Calculated properties

| compound | symmetry | case | functional | remark | result | expt. |
|---|---|---|---|---|---|---|
| ordered BaZr<sub>0.5</sub>Ti<sub>0.5</sub>O<sub>3</sub> | P4/mmm, No. 123 | -1.2% (001) biaxial strain | PBEsol | - | strain normal to the (001) plane 0.751 % | - |
| K2NiF4-type dicalcium silicate | - | - | LDA | doubtful: it includes the strain energy of another functional's geometry | energy relative to the Pnma structure 58.66 meV/atom | - |
| 3R-WS2 | R3m | at 1.5 GPa | MACE-MPA-0+D3(BJ) (machine-learned potential) | - | volume 17.1 Å³/atom | WS2 (R3m) at ambient pressure: volume = 17.74 Å³/atom (diffraction) |
| Mg<sub>2</sub>PbZnTe<sub>4</sub> | R3m, No. 160 | - | LDA | - | mean electron effective mass 0.51 m_e | - |
| KAgTa<sub>2</sub>O<sub>6</sub> | R32, No. 155 | - | PBEsol | - | lowest optical phonon at the zone centre (negative if imaginary) 49.02 cm⁻¹ | - |
| Cd<sub>7</sub>Pb | P4/mmm, No. 123 | - | PBE | without LO-TO splitting | highest zone-center phonon frequency 128 cm-1 | - |
| Cs<sub>2</sub>TlBiBr<sub>6</sub> | Fm-3m, No. 225 | -1.5% (001) biaxial strain | PBE | - | density 4.462 g/cm³; mean distance to the nearest neighbour 3.158 Å; shortest distance from Bi to its first shell of neighbours 2.856 Å; longest distance from Bi to its first shell of neighbours 2.883 Å; strain normal to the (001) plane 0.436 % | - |
| HfZrN2 | P4/mmm | +1% uniaxial strain along [100] | PBEsol+SOC | - | density of states within about 0.2 eV of the Fermi level 0.310 states/eV per atom; mean Fermi velocity 9.919 10⁵ m/s | - |
| IrO2 | Pa-3 | +1% biaxial strain in the (111) plane | PET-OMat-S (machine-learned potential) | - | volume 10.1 Å³/atom | unstrained IrO2 (P42/mnm): volume = 10.68 Å³/atom (diffraction) |
| LiBiZr<sub>2</sub>O<sub>6</sub> | C2/m, No. 12 | - | r2SCAN | doubtful: it includes the strain energy of another functional's geometry | formation energy -2.72 eV/atom | - |
| CuPt-ordered Al<sub>0.5</sub>Ga<sub>0.5</sub>As | - | - | PBE | - | shear modulus (Hill average) 40.15 GPa; Young's modulus (Hill average) 99.64 GPa | - |
| PbGe<sub>5</sub> | I-4m2, No. 119 | - | PET-MAD-S 1.6 (machine-learned potential) | - | shear modulus (Hill average) 28.64 GPa; Young's modulus (Hill average) 73.09 GPa; elastic constant C11 95.16 GPa; elastic constant C12 29.20 GPa; elastic constant C13 39.51 GPa; elastic constant C33 82.78 GPa | - |
| Ga2AlAs3 | P3m1 | - | MACE-MPA-0+D3(BJ) (machine-learned potential) | - | formation energy -0.36 eV/atom | - |
| TiNbRu<sub>4</sub> | F-43m, No. 216 | - | MACE-MPA-0 (machine-learned potential) | - | longitudinal speed of sound in a polycrystal 5.473 km/s; transverse speed of sound in a polycrystal 2.179 km/s; elastic Debye temperature 294.9 K | - |
| Ti<sub>2</sub>NbN<sub>3</sub> | P-3m1, No. 164 | -1.5% (0001) biaxial strain | PBE | - | strain normal to the (0001) plane 1.394 % | - |
| NiZrP<sub>2</sub> | P4/nmm, No. 129 | - | PBE | - | lattice constant a 3.613 Å; lattice constant c 8.951 Å; density 6.023 g/cm³; mean distance to the nearest neighbour 2.464 Å | - |
| RuPtCuAl<sub>3</sub> | Pmmm, No. 47 | - | PET-OMAD-S (machine-learned potential) | - | lowest optical phonon at the zone centre (negative if imaginary) -61.60 cm⁻¹ | - |
| Fe<sub>5</sub>CoSe<sub>6</sub> | P-3m1, No. 164 | - | PBE | - | lattice constant a 3.810 Å; lattice constant c 15.18 Å; density 7.068 g/cm³; mean distance to the nearest neighbour 2.493 Å | - |
| MgCdSn2O4 | P4mm | on the lattice of MgCdZn2O4 | LDA | - | mean distance to the nearest neighbour 1.971 Å; mean distance from the Sn site to its 6 nearest neighbours 2.296 Å | - |
| ordered HgSe<sub>0.5</sub>Te<sub>0.5</sub> | P-4m2, No. 115 | - | PBE | - | volume 33.8 Å³/atom | - |
| ordered Bi<sub>2</sub>S<sub>0.5</sub>SeTe<sub>1.5</sub> | - | 2D sheet | PBE | doubtful | electron affinity 4.81 eV | - |
| Na<sub>2</sub>HfMoO<sub>6</sub> | R3, No. 146 | - | PET-OMAD-S (machine-learned potential) | - | bulk modulus 123 GPa | - |
| ScGa2AlN4 | Pm | - | PBE | - | density 4.558 g/cm³; mean distance to the nearest neighbour 1.948 Å; lattice constant a 5.251 Å; lattice constant b 3.268 Å; lattice constant c 5.677 Å; β of the conventional cell 90.39 ° | - |
| WC-type vanadium carbide | - | - | LDA | - | density 5.934 g/cm³; mean distance to the nearest neighbour 2.076 Å; lattice constant a 2.780 Å; lattice constant c 2.631 Å; shortest distance from V to another atom 2.076 Å | VC (Fm-3m): density = 5700 kg/m³ |